Computed values

1. MnGeO4 in Cmmm, orthorhombic: PET-OMat-S (machine-learned potential) bulk elastic modulus 201 GPa
2. InGaBN3 in Cm: PBEsol average volume per atom 10 Å^3/atom
3. TlRbAu2O4 in Amm2: MACE-MPA-0+D3(BJ) (machine-learned potential) (remark: doubtful: it relaxed to a cell whose proportions differ from the given one's by over 8%) E_form -0.7 eV atom⁻¹
4. LuBa2Cu3O7 in Pmmm, orthorhombic: PBEsol E_form -1.9 eV atom⁻¹
5. HfMo3N4 in P2/m, monoclinic, +2.25% shear, axes [001] and [010]: MS2 D(E) averaged from about 0.2 eV below to about 0.2 eV above E_F 0.434 states/eV per atom
6. Gd2AuAl6Si4 in R-3m, rhombohedral: PBE+U average volume per atom 20 Å^3/atom [lab value: volume 19.58 Å³/atom (293 K, diffraction)]
7. Re3B in Cmcm, orthorhombic: LDA average volume per atom 12 Å^3/atom [lab value: volume 12.21 Å³/atom (diffraction)]
8. TiGeO4 in Cmmm: PBE+U calculated E_g (direct) 1.497 eV
9. ScAlO3 (scandium orthoaluminate) in R32, rhombohedral, (10-10) plane strained biaxially by +1.5%, remaining dimensions unchanged: HSE06 (remark: doubtful: the step to a band edge, which was taken from another method's bands, may not hold here) calculated E_g (direct) 6.332 eV
10. Pb3ZrTi2O9 in Pmm2, orthorhombic, biaxially strained by +1% in the (001) plane: PBE calculated E_g (direct) 2.355 eV
11. NiSi (nickel monosilicide) in Pmmn, orthorhombic, biaxially strained by +1.5% in the (001) plane: PBE (remark: without LO-TO splitting) highest phonon wavenumber at q = 0 (without LO–TO splitting) 404 cm^-1 [lab value: NiSi (Pnma): highest zone-centre phonon 398 cm⁻¹ (film, Raman scattering at room temperature)]
12. GeBr4 (tetrabromogermane) in P-43m, cubic, biaxially strained by +4.5% in the (001) plane: LDA E_strained − E_unstrained 4.708 meV atom⁻¹, average in-plane normal stress (+ tensile, − compressive) 0.467 GPa
13. orthorhombic perovskite barium lead oxide, under uniaxial strain of -1.5% in the [100] direction: r²SCAN a 5.962 Å, lattice parameter b 8.573 Å, unit cell dimension c 6.156 Å, volumetric mass density 8.286 g/cm³, mean nearest-neighbour distance 2.275 Å, shortest O–X distance (X in the first shell) 2.167 Å [lab value: BaPbO3 (Imma): a = 6.007, b = 8.476, c = 6.063 Å (diffraction, on the paper's own axes); unstrained BaPbO3 (perovskite type): density 8.352 g/cm³ (X-ray cell volume)]
14. InAlPAs in R3m, rhombohedral: PBEsol minimum optical phonon frequency ω_min at the Γ point (imaginary modes negative) 66.09 cm^-1
15. Ag6InBi in Pmm2, orthorhombic: PBE average volume per atom 20 Å^3/atom
16. 10H-ZnS in P63mc, +1.5% biaxial strain in the (0001) plane: GLLB-SC calculated E_g (direct) 3.546 eV [lab value: unstrained ZnS (zincblende, F-43m): band gap 3.7 eV (300 K)]
17. WSbS3 in P3m1, trigonal: LDA D(E) averaged from about 0.2 eV below to about 0.2 eV above E_F 0.571 states/eV per atom
18. Ni3Pd in Fm-3m: LDA calculated bandgap energy 0.0 eV
19. Ni (nickel) in Fm-3m, cubic, antiferromagnetic order between adjacent (111) planes: PBE largest atomic spin magnetic moment 0.269 μ_B, E − E(FM start) 54.59 meV per Ni atom [lab value: Ni (Fm-3m): ordered moment 0.62 μB (for Ni, neutron scattering)]
20. Zn2ZrTiO6 in R3: PBE average volume per atom 11 Å^3/atom
21. Li4NiHg2Sn in R3m, rhombohedral, under uniaxial strain of +1.6% in the [0001] direction: LAK D(E) averaged from about 0.2 eV below to about 0.2 eV above E_F 0.322 states/eV per atom
22. ZnMnTe2 in Pmmm, orthorhombic: TPSS (remark: doubtful: it includes the strain energy of another functional's geometry) E_form -0.1 eV atom⁻¹
23. CoNiCu2 in Pmm2: PBEsol D(E) averaged from about 0.2 eV below to about 0.2 eV above E_F 0.911 states/eV per atom, spin polarisation near the Fermi level -54.92 %, largest atomic spin magnetic moment 1.662 μ_B
24. HfZr2CN2 in P3m1, trigonal: PET-OMAD-S (machine-learned potential) VRH shear modulus G 147.9 GPa, Young's modulus E in the Hill approximation 366.3 GPa, elastic constant C11 422.6 GPa, elastic constant C12 126.6 GPa, elastic constant C13 153.7 GPa, elastic constant C33 387.2 GPa